First-principles data

Formula & Symmetry & Case & experiment & Theory & Remark & Result \\
\hline
ordered inverse spinel magnesium indium oxide & P4$_1$22, No. 91 & - & - & r2SCAN & - & shear modulus of elasticity 58 GPa; tensile modulus 155 GPa \\
Rb$_4$NaLu$_3$Ta$_2$O$_{12}$ & P2$_1$, No. 4 & - & - & r²SCANh & - & atomic volume 16.7 Å³/atom \\
Ti$_5$C$_4$H & P3m1, No. 156 & - & - & r2SCAN & - & magnetization M 0.00 μB per atom \\
InSn$_5$Te$_4$ & I4/mmm, No. 139 & - & - & r2SCAN & - & E$_{form}$ -0.16 eV/atom \\
PbPtSe$_3$ & Cmcm, No. 63 & - & - & r²SCAN+rVV10 & without scattering by electrons; metallic, and in good metals electrons carry most of the heat; the lattice part leaves out scattering by electrons, so may be too high & aa component of the lattice thermal conductivity tensor at 300 K (BTE with r2SCAN force constants) 5.65 W/(m·K); lattice contribution to the thermal conductivity along b at 300 K (Boltzmann transport, r2SCAN meta-GGA) 1.07 W/(m·K); lattice thermal conductivity along the c axis at 300 K (BTE, r2SCAN) 1.78 W/(m·K); isotopically pure average lattice thermal conductivity at 300 K (r2SCAN, BTE) 2.88 W/(m·K); r2SCAN-BTE phonon thermal conductivity at 300 K, maximised over all directions 5.65 W/(m·K) \\
Li2BeGeS4 & Pc & temperature: 300 & - & r2SCAN & - & r2SCAN-BTE phonon thermal conductivity at 300 K, maximised over all directions 12.49 W/(m·K); isotopically pure average lattice thermal conductivity at 300 K (r2SCAN, BTE) 12.45 W/(m·K); four-phonon contribution to the total scattering rate of heat-carrying phonons at 300 K (BTE, r2SCAN) 8.2 %; phonon MFP at 50% of cumulative κ$_L$ at 300 K from the Boltzmann transport equation with r2SCAN 127.8 nm; aa component of the lattice thermal conductivity tensor at 300 K (BTE with r2SCAN force constants) 12.48 W/(m·K); lattice contribution to the thermal conductivity along b at 300 K (Boltzmann transport, r2SCAN meta-GGA) 11.79 W/(m·K) \\
ordered LiMg$_2$In$_{0.5}$Ga$_{1.5}$AlTe$_5$ & P2, No. 3 & - & - & HSE06 & - & calculated smallest direct band-gap energy E$_g$,dir 0.72 eV; calculated band gap with SOC 0.70 eV \\
Y$_3$NiRh$_2$ & P-3m1, No. 164 & - & - & r2SCAN & - & D$_{calc}$ 7.44 g/cc; energy above the lowest-energy combination of other phases 25 meV/atom; crystal binding energy relative to isolated atoms 5.33 eV/atom; total density of states (TDOS) at E$_F$ 0.59 per eV per atom \\
Co$_3$Ni$_4$CuSi$_{16}$ & R-3m, No. 166 & - & - & r2SCAN & - & atomic volume 12.8 Å³/atom \\
omega-phase zirconium & - & - & - & r²SCAN+D4 & - & magnetization M 0.00 μB per atom \\
BaPdSc$_4$O$_4$(OH)$_8$ & P-1, No. 2 & - & - & r²SCAN+rVV10 & - & D$_{calc}$ 4.17 g/cc; energy above the lowest-energy combination of other phases 61 meV/atom; crystal binding energy relative to isolated atoms 5.19 eV/atom \\
KAl$_3$SnP$_4$ & P3m1, No. 156 & - & - & HSE06 & - & calculated electronic band gap 1.53 eV \\
ZnGa2SiN4 & I-42m & (101) surface & - & r2SCAN & - & surface energy per unit area 2.58 J m-2 \\
SrNd2B15H2 & I4/mmm & - & - & r2SCAN & - & minimum plasma energy over polarizations 1.89 eV; second-highest principal plasma energy divided by the highest 1; solar-weighted absorptance of a planar surface 53 %; light transmittance τ$_v$ of a layer of thickness 10 nm under daylight illumination 79 %; −ε$_1$/ε$_2$ at 633 nm 0.00; reflectivity R(λ = 633 nm) 9 % \\
InGeSiP & Pmm2, No. 25 & - & - & r²SCAN+rVV10 & - & compression modulus 76 GPa \\
BaThTe$_3$ & Pnma, No. 62 & temperature: 300 & - & Boltzmann equation in PET-MAD, on a structure that the potential relaxed and DFT didn't & - & Tr(κ$_L$)/3 at 300 K (BTE, ML interatomic potential) 0.70 W/(m·K); lattice thermal conductivity (LTC) along the highest-LTC direction, MLFF-based BTE, 300 K 1.22 W/(m·K); Boltzmann-transport lattice thermal conductivity κ$_l$ along the poorest-conducting direction at 300 K from a machine-learned force field 0.43 W/(m·K); highest-to-lowest directional ratio of lattice thermal conductivity κ$_l$ at 300 K obtained by solving the BTE with a machine learning potential (MLP) 2.85; average isotopically pure lattice thermal conductivity at 300 K (BTE, machine-learning potential) 0.70 W/(m·K); average phonon linewidth-to-frequency ratio at 300 K from the Boltzmann transport equation with a machine-learned interatomic potential 2.30 % \\
HfW$_3$O$_8$ & P3m1, No. 156 & temperature: 300 & - & Boltzmann equation in r²SCAN & - & r2SCAN direction-averaged lattice thermal conductivity κ$_L$ at 300 K 15.0 W/(m·K); lattice thermal conductivity along the least conductive direction at 300 K (BTE, r2SCAN) 11.72 W/(m·K); ratio of maximum to minimum directional lattice thermal conductivity at 300 K from the Boltzmann transport equation with the r2SCAN functional 1.42; mean relative phonon linewidth at 300 K (BTE, r2SCAN) 0.81 %; Wigner coherence term as a fraction of the total lattice thermal conductivity at 300 K (r2SCAN, Boltzmann transport) 1.27 % \\
Zn9Ga4Te11 & Pm & - & - & r2SCAN & - & calculated electronic band gap 0.33 eV \\
ordered Hf$_{0.2}$Ti$_{0.8}$N & I4/m, No. 87 & - & - & r2SCAN & - & E$_{form}$ -1.91 eV/atom \\
Ba$_2$Re$_6$S$_{11}$ & R-3c, No. 167 & gap: G0W0, wavelength: 193, period: 100, width: 30, height: 150 & - & r²SCAN with the gap of G0W0 from r²SCAN, with independent particles & - & film refractive index at 193 nm 2.43; extinction coefficient k of the film at 193 nm 2.04 \\
defect chalcopyrite manganese thiogallate & - & - & MnGa2S4 (C2/c): volume = 20.77 Å³/atom (diffraction) & r2SCAN & - & atomic volume 21.9 Å³/atom \\
Mg2Cu3Zn & P63/mmc & - & - & r²SCAN, quasi-harmonic to first order & - & direction-averaged linear expansion coefficient α$_L$(300 K) computed with the r2SCAN functional 16.5 ppm/K; average linear thermal expansion coefficient from 300 to 1000 K calculated with r2SCAN 17.4 ppm/K; mode-averaged Grüneisen parameter at 300 K calculated with the r²SCAN functional 1.73; constant-volume thermal pressure coefficient at 300 K from the r2SCAN functional 4.71 MPa/K \\
ZrTiN2 & I41/amd & spin-orbit: if heavy & - & r²SCAN with the coupling to phonons & - & r2SCAN electronic specific heat coefficient γ, including any spin-orbit correction 7.73 mJ/(mol K²) \\
Ti6ON & P-31c & (10-10) surface & - & r2SCAN & - & surface energy per unit area 2.15 J m-2 \\
Ga$_2$MoO$_6$ & P4$_2$/mnm, No. 136 & - & - & strained cells' levels (r²SCAN, without spin-orbit coupling) & - & conduction-band deformation potential 2.8 eV \\
KBaBiUO$_7$ & Imma, No. 74 & temperature: 900, bands: hse06, carriers: electrons, doping: 19 & - & phonons at Γ and the response to a field (r²SCAN) & - & static dielectric constant used in AMSET 15.3; effective polar phonon frequency in energy units 44 meV \\
Mo$_3$Sb$_5$Te$_2$(211) surface & I4/mmm, No. 139 & - & - & r²SCAN+rVV10 & - & surface energy per unit area 1.27 J m-2 \\
MnCoRhSi & F-43m, No. 216 & pair: Co Rh & - & PET-OMATPES, in a cluster expansion on structures that the potential relaxed and DFT didn't & - & antisite concentration at 1000 K from a cluster expansion fitted to a machine-learned potential 50 %; chemical ordering energy from a cluster expansion fitted to a machine-learning potential -12 meV/atom \\
NiSi$_3$P$_4$ & I-42m, No. 121 & - & - & r²SCAN with the gap of HSE06, with independent particles & - & extinction coefficient k of the film at 365 nm 2.86; film refractive index at 365 nm 3.66 \\
Ag2CdGeS4 & I-42m & temperature: 300 & - & PBEsol & - & κ$_L$ in the highest-conductivity direction (BTE, PBEsol, 300 K) 0.87 W/(m·K); average κ$_L$ at 300 K without isotope scattering (PBEsol, phonon BTE) 0.84 W/(m·K); relative contribution of four-phonon processes to the scattering of heat-carrying modes at 300 K, from the Boltzmann transport equation with the PBEsol functional 33.9 %; phonon mean free path at 50% cumulative lattice thermal conductivity at 300 K (BTE, PBEsol) 16.5 nm; κ$_{lat}$ (a axis, 300 K, PBEsol BTE) 0.87 W/(m·K); BTE-calculated LTC parallel to the b axis at 300 K using the PBEsol functional 0.87 W/(m·K) \\
Ba$_2$HfTaO$_6$(100) surface & Fm-3m, No. 225 & - & - & r²SCAN+rVV10 & - & workfunction 2.07 eV \\
InO(NO$_3$) & I-4, No. 82 & - & - & r²SCAN+rVV10 & - & magnetization M 0.00 μB per atom \\